Computed values

crystal	space group	method	computed Eg^dir [eV]	measured
rhombohedral NaYS2	R-3m	hybrid DFT (HSE06)	4.15	-
PbHfO3	R3c	hybrid DFT (HSE06)	4.08	PbHfO3 (perovskite, Pbam): band gap 3.4 eV (optical measurement)
rhombohedral Na2Nb2TeS3	R3m	hybrid DFT (HSE06)	0.90	-
rhombohedral CaBiBr2	R-3m	hybrid DFT (HSE06)	1.10	-
Bi2SeS2	R-3m	hybrid DFT (HSE06)	1.41	-
trigonal Hg2W2TeSe3	P3m1	r2SCAN+rVV10	1.27	-
SrPb2F6	P-3m1	hybrid DFT (HSE06)	6.16	-
CaGa2Br5Cl	Pnma	hybrid DFT (HSE06)	4.55	-
MgAl2SiP4	I-4	DFT (r2SCAN)	1.67	-
two-layer pseudowollastonite (CaSiO3)	-	hybrid DFT (HSE06)	6.58	-
rhombohedral BaZr(BO3)2	R-3	hybrid DFT (HSE06)	6.06	-
rhombohedral SrUO4	-	hybrid DFT (HSE06)	3.90	-